## cadmium thiogallate (CdGa2S4)
an optimally tuned hybrid with spin-orbit coupling results
theoretical band gap: 3.9 eV
measured: band gap 3.44 eV

## monoclinic Cu1 Hg1 O2 in C2/m, No. 12
r2SCAN+rVV10 results
largest atomic moment: 0.60 μB
magnetisation: 0.00 T
lead of parallel spins over the best other order: -31 meV per magnetic atom

## monoclinic Ca1 N1 O4 Y1 in Cm, No. 8
HSE06 hybrid DFT results
formation energy: -2.2 eV per atom

## tetragonal As1 Ba2 O1 in I4/m, No. 87
r2SCAN+rVV10 results
net magnetic moment: 0.0 μB per atom

## monoclinic Li4 O7 V2 in C2/m, No. 12
r2SCAN meta-GGA results
net magnetic moment: 0.0 μB per atom

## rhombohedral K2Sn2O3 in R-3m, No. 166
r2SCAN meta-GGA results
density: 4.05 g/cm³
energy above competing phases: 5 meV/atom
cohesive energy: 3.98 eV/atom
measured: density 3.98 g/cm³ (rhombohedral)

## orthorhombic Au1 Sc1 Zn1 in Cmcm, No. 63
r2SCAN meta-GGA results
shear modulus: 42 GPa
Young's modulus: 111 GPa

## monoclinic Cr1 O4 Re1 in C2/m, No. 12
r2SCAN+rVV10 results
volume: 10 Å³ per atom
measured: volume 10.23 Å³/atom (diffraction)

## rhombohedral Ca2 Mg1 Mn6 P6 in R-3, No. 148
r2SCAN+rVV10 results
formation energy: -0.9 eV per atom

## tetragonal Li1 Nd1 S2 in P4/mmm, No. 123
r2SCAN meta-GGA results
remark: 4f moments left out
net magnetic moment: 0.0 μB per atom

## orthorhombic Au2 Pd1 Sn1 in Pmmn, No. 59
r2SCAN meta-GGA results
net magnetic moment: 0.0 μB per atom

## monoclinic Cl6 Ge2 K1 Rb1 in Pm, No. 6
HSE06 hybrid DFT results
theoretical band gap: 4.5 eV